First-principles data

Stillinger-Weber (force field) gives Cd4 Hg2 S1 Se5 [P3m1, #156] (uniaxial strain ∥ [0001]: +1%) an E_strain of 0.707 meV per atom and a tension-positive uniaxial stress of 0.819 GPa.

DFT-PBEsol gives Ca1 Fe1 O6 Si2 [C2/c, #15] (under biaxial strain of -2% in the (100) plane) a unit-cell edge length a of 10.04 Å, a b-axis lattice constant of 8.658 Å, a lattice constant c of 5.076 Å, a volumetric mass density of 3.830 g/cm^3, an average nearest-neighbor distance of 1.733 Å and a shortest O–neighbor distance in the first coordination shell of 1.596 Å. Experimentally, Ca1 Fe1 O6 Si2 (C2/c) has a = 9.845, b = 9.029, c = 5.245 Å (single crystal, 298 K, single-crystal X-ray diffraction, on the paper's own axes). Experimentally, unstrained Ca1 Fe1 O6 Si2 (hedenbergite, C2/c) has a density of 3.632 g/cm³ (X-ray density).

MEAM (force field) gives CoFe [Cmm2] an average volume per atom of 11.4 Å³/atom. In experiments on CoFe (Pm-3m), the volume is 11.66 Å³/atom (diffraction).

DFT-r2SCAN predicts that ε-iron monosilicide [P2₁3, #198] (under biaxial strain of -0.8% in the (001) plane) has a lowest zone-center optical phonon frequency (negative if imaginary) of 232.3 cm-1.

MACE-MPA-0 (machine-learned potential) predicts that Si5C4Ge [P3m1] has a lowest zone-center optical phonon frequency (negative if imaginary) of 50.03 cm-1.

PET-OMat-S (machine-learned potential) predicts that Hf1 Si1 Ta1 [P3₂12, #153] has a modulus of rigidity (Hill average) of 73.15 GPa, a Hill-averaged Young's modulus of 189.4 GPa, an elastic modulus C11 of 247.0 GPa, an elastic modulus C12 of 97.51 GPa, an elastic modulus C13 of 100.2 GPa and an elastic modulus C33 of 300.2 GPa.

DFT-HSE06 predicts that a 2D sheet of tin(II) iodide (SnI₂) has a theoretical smallest direct gap of 3.060 eV.

PET-MAD-S 1.6 (machine-learned potential) predicts that GeSi2N4 [Pm] has a formation energy per atom of -0.92 eV per atom.

DFT (LDA) predicts that C3 Nb1 Si2 [P3m1, #156] (under biaxial strain of -1.2% in the (11-20) plane) has an average volume per atom of 11.2 Å³/atom.

DFT-PBEsol predicts that Ag2 Cd1 Li1 [Fm-3m, #225] has a volumetric mass density of 8.226 g/cm^3, an average nearest-neighbor distance of 2.801 Å, a unit-cell edge length a of 6.468 Å and a mean bond length between the Cd site and its 8 nearest neighbours of 2.801 Å.

GFN1-xTB (tight binding) gives ordered AlP₀.₇₅As₀.₂₅ [Pmm2, #25] a θD from elastic constants of 437.8 K.

DFT-PBEsol predicts that Ta1 Ti1 [Cmmm, #65] (under biaxial strain of +3% in the (001) plane) (remark: without LO-TO splitting) has a top zone-centre optical mode of 189 cm-1.

revPBE gives a sheet of WS2 a conduction band minimum below the vacuum level of 3.88 eV.

PBEsol+D3(BJ) predicts that CuAlSSe [R3m] (-2.25% biaxial strain in the (11-20) plane, other dimensions held) has an E_strain of 10.36 meV per atom and a mean biaxial stress (tension positive) of -4.000 GPa.

DFT (LDA) predicts that diopside (calcium magnesium metasilicate) [C2/c, #15] (+2% (001) biaxial strain, out-of-plane dimension fixed) has an average nearest-neighbor distance of 1.735 Å, a shortest Ca–neighbor distance in the first coordination shell of 2.321 Å and a maximum distance from Ca to its first-shell neighbors of 2.756 Å.

DFT-PBEsol predicts that a 2D sheet of ordered W₀.₅Mo₀.₅S₂ (lattice parameters set to WMoSe₄ values) has a conduction band minimum below the vacuum level of 4.63 eV.

DFT-PBEsol gives As1 Nb3 P2 [Cm, #8] (Cm ordering, 25% unlike pairs) an average DOS within approximately ±0.4 eV of the Fermi level of 0.268 states/eV per atom and an energy relative to the Cm ordering with 42% unlike pairs of -4.340 meV per atom.

DFT-PBEsol predicts that Ge1 Mo1 Si3 Ti3 [Pmm2, #25] has an average volume per atom of 14.5 Å³/atom.

DFT (LDA) gives B1 Ga1 P2 [P3m1, #156] (remark: doubtful: the gap is so narrow that the bands may be inverted) a me* of 0.33 m0.

PET-OMat-S (machine-learned potential) predicts that HfSnO4 [Pmn21] (at 2 GPa) has an average volume per atom of 12.5 Å³/atom.

DFT-PBE gives Cd1 Mn1 O2 [C2/m, #12] an average volume per atom of 12.3 Å³/atom.

PET-MAD-S 1.6 (machine-learned potential) gives Cs1 F6 Rb1 Sn1 [P3m1, #156] (under biaxial strain of -1% in the (10-10) plane) an E_strain of 0.620 meV per atom and a mean biaxial stress (tension positive) of -0.523 GPa.

DFT-PBE gives barium aluminum tantalate (Ba₂AlTaO₆) [P4/mmm, #123] (lattice parameters set to Sr₂AlTaO₆ values) an average nearest-neighbor distance of 2.113 Å and a mean bond length between the Ba site and its 12 nearest neighbours of 2.802 Å.

DFT-PBE predicts that Co6 Pd1 [C2/m, #12] has a theoretical bandgap energy of 0.00 eV.